cubic strontium titanate (Pm-3m, cubic) by rVV10 -> bulk elastic modulus 173 GPa [expt.: bulk modulus = 176 GPa (tausonite, powder, isothermal, static compression)]
Re2O7 (P212121) by HSEsol -> cell volume per atom 14.9 Å3/atom [expt.: volume = 14.38 Å³/atom (diffraction)]
chalcopyrite-type zinc tin phosphide by HSE (remark: the highest polar mode's) -> TO phonon frequency at Γ 361 cm⁻¹
orthorhombic intermetallic YCu2 (Imma, orthorhombic) by r²SCAN -> lattice parameter a 4.285 Å, b 6.868 Å, length of lattice vector c 7.203 Å [expt.: a = 4.308, b = 6.891, c = 7.303 Å (diffraction, on the paper's own axes)]
orthorhombic BaHgS2 (barium mercury sulfide) (Pmc21, orthorhombic), on the r2SCAN+rVV10 structure by HISS -> theoretical min. direct gap 2.40 eV
tetragonal YLF, on the r2SCAN structure by PBE0 -> theoretical min. direct gap 11.10 eV [expt.: band gap = 10.3 eV (scheelite, single crystal)]
monoclinic Pb7Bi4Se13 (lead bismuth selenide) (C2/m, monoclinic) by r2SCAN0 -> formation energy from the elements -0.57 eV/atom
NaVSi2O6 pyroxene by rVV10 (remark: in its own antiferromagnetic order) -> net magnetic moment μ 0.00 μB per atom
wurtzite magnesium telluride (P63mc, hexagonal) by revTPSS -> cell volume per atom 34.1 Å3/atom [expt.: volume = 33.00 Å³/atom (diffraction)]
fluorite CdF2 (Fm-3m) by HSE -> elastic stiffness constant C33 182 GPa, elastic stiffness constant C44 19.6 GPa, elastic stiffness constant C66 19.6 GPa [expt.: C44 = 22 GPa (fluorite, single crystal, 295 K)]
orthorhombic Zn2PN3 (Cmc21, orthorhombic) by GGA-PBEsol -> theoretical electronic band gap 2.67 eV [expt.: band gap = 3.7 eV (powder, diffuse reflectance)]
CsCl-type thallium bromide (Pm-3m, cubic) by r2SCAN0 -> ε(0) 59.8 [expt.: static permittivity = 30.3 (298 K, 1 kHz to 10 MHz)]
monoclinic GdCd4O(BO3)3 (Cm, monoclinic) by BLYP -> cell volume per atom 12.9 Å3/atom [expt.: volume = 12.04 Å³/atom (293 K, diffraction)]
wolframite-type iron tungstate by LDA -> Fe spin magnetic moment m_s 3.10 Bohr magnetons [expt.: ordered moment = 4.75 μB (for Fe, at 30 K, by neutron diffraction, on a powder)]
cubic perovskite cesium tin chloride by RPBE -> cell volume per atom 38.1 Å3/atom [expt.: volume = 33.35 Å³/atom (diffraction)]
monoclinic Ba2CuTeO6 (C2/m, monoclinic) by revTPSS -> cell volume per atom 14.2 Å3/atom [expt.: Ba2CuTeO6 (I4/m): volume = 13.50 Å³/atom (diffraction)]
hexagonal intermetallic NbAu2 (P6/mmm, hexagonal) by r2SCAN-L -> lattice parameter a 4.696 Å, length of lattice vector c 2.760 Å [expt.: a = 4.61, c = 2.72 Å (diffraction)]
cubic intermetallic Ni2ZrSn (Fm-3m, cubic) by vdW-DF-cx -> lattice parameter a 6.241 Å [expt.: a = 6.27 Å (MnCu2Al type (Heusler), X-ray powder diffraction)]
monoclinic Na7Co2O6 (sodium cobalt oxide) (C2/c, monoclinic) by optB88-vdW -> lattice parameter a 14.670 Å, b 5.724 Å, length of lattice vector c 10.538 Å, lattice angle β 105.53 degrees
antiperovskite MgNi3C by vdW-DF-cx -> cell volume per atom 10.8 Å3/atom
marshite (copper(I) iodide) by r2SCAN0 -> highest phonon frequency as q → 0 including the nonanalytic term 145 cm⁻¹, LO phonon frequency at Γ 145 cm⁻¹ [expt.: zone-centre LO phonon = 18.7 meV (zincblende, 4 K)]
ZnWO4 (P2/c) by vdW-DF-cx -> lattice parameter a 4.672 Å, b 5.724 Å, length of lattice vector c 4.921 Å, lattice angle β 90.56 degrees [expt.: a = 4.698, b = 5.722, c = 4.928 Å (powder XRD, on the paper's own axes)]
δ-AuSn (P63/mmc) by revPBE+D3 -> cell volume per atom 22.5 Å3/atom [expt.: volume = 22.35 Å³/atom (diffraction)]
gray arsenic (R-3m, rhombohedral) by SCAN -> bulk elastic modulus 38 GPa [expt.: bulk modulus = 59 GPa]
orthorhombic PbBi2S4 (lead bismuth sulfide) (Pnma, orthorhombic) by r2SCAN0 (remark: it relaxed far from the starting structure) -> lattice parameter a 12.205 Å, b 4.033 Å, length of lattice vector c 14.707 Å [expt.: a = 11.742, b = 4.081, c = 14.522 Å (diffraction, on the paper's own axes)]
rhombohedral CsIO3 (cesium iodate) (R3m, rhombohedral), on the r2SCAN structure by G0W0@PBE -> theoretical electronic band gap 5.23 eV [expt.: band gap = 4.2 eV (powder)]
URu2Si2 (I4/mmm) by B3LYP -> formation energy from the elements -1.00 eV/atom
trirutile magnesium tantalate by HSE06+D3 (remark: of the electrons alone, at long wavelengths) -> index of refraction 2.09, n_max − n_min 0.0920 [expt.: refractive index = 2.18 (along c, direct focusing in a polarizing microscope)]
spinel MnV2O4 by r²SCAN -> elastic stiffness constant C66 66.8 GPa
euclase (BeAlSiO4(OH)) by SCAN -> theoretical min. direct gap 6.47 eV
ThCr2Si2-type LaPd2As2 by LAK -> cell volume per atom 20.5 Å3/atom
trigonal EuCd2P2 (europium cadmium phosphide) (P-3m1, trigonal) by GGA-PBEsol -> formation energy from the elements -0.65 eV/atom